Simulation summary

GaB₅N₃P₃ (space group No. 187) by rev-vdW-DF2 → volume 13 Å^3/atom
rutile SnO2 (space group P42/mnm), +0.8% biaxial strain in the (001) plane by r2SCAN → volume 12 Å^3/atom; vs experiment: unstrained SnO2 (P42/mnm): volume 11.92 Å³/atom (diffraction)
CSi₃ (space group No. 156), (0001) biaxial strain, ε = +0.5% by r2SCAN → volume 15 Å^3/atom
alpha-quartz SiO₂, (0001) biaxial strain, ε = +3.6% by PBEsol → volume 14 Å^3/atom; vs experiment: unstrained SiO2 (P3121): volume 12.62 Å³/atom (diffraction)